crystal; symmetry; case; theory; remark; result; measured
SrBeTiPb2; P4/nmm; +1.5% biaxial strain in the (001) plane, other dimensions held; PBE; -; "degree of spin polarisation around EF -3.08 %; elastic strain energy 3.176 meV/atom"; -
Cs2NaCoF6; Fm-3m; -; PBEsol; -; "degree of spin polarisation around EF -100 %; maximum site-projected spin moment 3.085 Bohr magnetons"; -
CaCo4O8; R-3m; +2% uniaxial strain along [0001], other dimensions held; PBE; doubtful: the average over energy may be far from the value at the Fermi level itself, and can even change the other way; degree of spin polarisation around EF -62.50 %; -
LiP2VSe6; C2; -; LDA; -; "degree of spin polarisation around EF 99.99 %; maximum site-projected spin moment 1.705 Bohr magnetons"; -
Mn2FeCo; Immm; +2.4% biaxial strain in the (001) plane; PBEsol; -; "degree of spin polarisation around EF 38.67 %; average in-plane normal stress (+ tensile, − compressive) 9.142 GPa"; -
Fe4N; Pm-3m; +1% uniaxial strain along [001], other dimensions held; PBEsol; -; "degree of spin polarisation around EF -35.83 %; maximum site-projected spin moment 2.945 Bohr magnetons; elastic strain energy 1.188 meV/atom; uniaxial stress σ (positive in tension) 2.653 GPa"; unstrained Fe4N (γ' antiperovskite, Pm-3m): ordered moment = 2.01 μB (for Fe, face-centre site Fe II)
CeB2C2; P4/mbm; -; PBE; -; "degree of spin polarisation around EF 58.82 %; maximum site-projected spin moment 0.588 Bohr magnetons"; ordered moment = 1.5 μB (for Ce, 4.7 K, neutron powder diffraction)
Cu2PtNi; R3m; -; PBEsol; doubtful; degree of spin polarisation around EF -39.71 %; -
Sr2Fe2OS2F2; I4/mmm; -1% uniaxial strain along [100]; PBE; doubtful; degree of spin polarisation around EF -42.10 %; -
NiCrS2Br2; -; 2D sheet; AM05; doubtful; degree of spin polarisation around EF -33.53 %; -
Ti3VO6; R3; -; PBEsol; doubtful: the average over energy may be far from the value at the Fermi level itself, and can even change the other way; degree of spin polarisation around EF -42.86 %; -
Ge2V2Te5; P-3m1; on the lattice of Ge2Sb2Te5; rev-vdW-DF2; -; "degree of spin polarisation around EF 93.89 %; maximum site-projected spin moment 2.128 Bohr magnetons"; -
Fe3PtB4; Pm; -; PBEsol; -; "degree of spin polarisation around EF -61.86 %; maximum site-projected spin moment 1.355 Bohr magnetons"; -
MgFeO3; R-3; -; LAK; -; "degree of spin polarisation around EF -100 %; maximum site-projected spin moment 1.789 Bohr magnetons"; -
CdCuO2; R3m; -0.5% uniaxial strain along [0001]; PBE; doubtful; "degree of spin polarisation around EF -40.66 %; uniaxial stress σ (positive in tension) -0.424 GPa"; -
MoReTe4; P-6m2; at 3 GPa; rVV10; -; "degree of spin polarisation around EF 29.89 %; maximum site-projected spin moment 0.452 Bohr magnetons"; -
BaSrTiRuO6; P4mm; -; LAK; doubtful; "degree of spin polarisation around EF -92.64 %; maximum site-projected spin moment 1.382 Bohr magnetons"; -
Mn3Co6In2Sb; P-3m1; -; r2SCAN; doubtful: the average over energy may be far from the value at the Fermi level itself, and can even change the other way; degree of spin polarisation around EF -22.18 %; -
Hf2NbCr2N5; R3m; -3% biaxial strain in the (0001) plane, other dimensions held; LDA; -; "degree of spin polarisation around EF 28.33 %; average in-plane normal stress (+ tensile, − compressive) -23.98 GPa"; -
NbMoCo6; P-6m2; -2.25% uniaxial strain along [0001]; PBE; -; "degree of spin polarisation around EF 7.10 %; elastic strain energy 7.836 meV/atom; uniaxial stress σ (positive in tension) -8.552 GPa"; -
NaCl-type HoBi; -; -; PBEsol; -; "degree of spin polarisation around EF -87.09 %; maximum site-projected spin moment 3.617 Bohr magnetons"; ordered moment = 10.3 μB (tetragonally distorted rock-salt, antiferromagnetic, single crystal, for Ho, single-crystal neutron diffraction refinement)
CuV2S4; Fd-3m; -; PBEsol; -; "degree of spin polarisation around EF 62.34 %; maximum site-projected spin moment 1.314 Bohr magnetons"; -
MnCoPtNi; Imma; -; PBEsol; doubtful; degree of spin polarisation around EF -7.35 %; -
Mn2NF; R-3m; -; PBE; "not the ground state; doubtful"; degree of spin polarisation around EF 13.95 %; -